Computed values

Compound & Symmetry & Theory & Result & experimental value \\
\hline
FeB-type zirconium monosilicide & - & PBE & cell parameter a 7.018 Å; b-axis lattice constant 3.804 Å; cell parameter along the c axis 5.322 Å; D_calc 5.577 g/cm³; mean NN distance 2.610 Å; min. Si–1NN distance 2.477 Å & a = 6.993, b = 3.784, c = 5.3 Å (powder, Debye-Scherrer XRD, on the paper's own axes), density = 5.65 g/cm³ (FeB type, x-ray) \\
tetragonal CdO2Pb & P4mm, #99 & WC & calculated smallest direct gap 1.645 eV & - \\